Simulation summary

| Formula | Symmetry | Theory | Eg^dir (QSGW) [eV] | measured |
|---|---|---|---|---|
| 1T-PtS2 | P-3m1 | QSGW | 1.58 | - |
| Cd2OSe | I-42d | QSGW | 1.59 | - |
| Ga2SnTe | I-42d | QSGW | 0.82 | - |
| ZnSe2 (zinc diselenide) | P-421m | QSGW | 3.24 | - |
| cubic BaSnO3 | Pm-3m | QSGW | 4.63 | smallest direct gap 3.1 eV (cubic perovskite, single crystal, optical transmission) |
| Mg2Si (magnesium silicide) | Fm-3m | QSGW | 2.73 | smallest direct gap 2.17 eV (roughly, at 77 K, by reflectivity) |
| CdSc2S4 | Fd-3m | QSGW | 2.87 | band gap 2.3 eV (spinel) |
| SiS (silicon monosulfide) | Cmc21 | QSGW | 1.85 | - |
| CaNiF6 | R-3 | QSGW | 7.65 | - |
| In2GeTe | I-42d | QSGW | 0.61 | - |
| Ga2Te3 | Cc | QSGW | 2.05 | - |
| ordered LaI1.5Cl1.5 | P-6 | QSGW | 5.36 | - |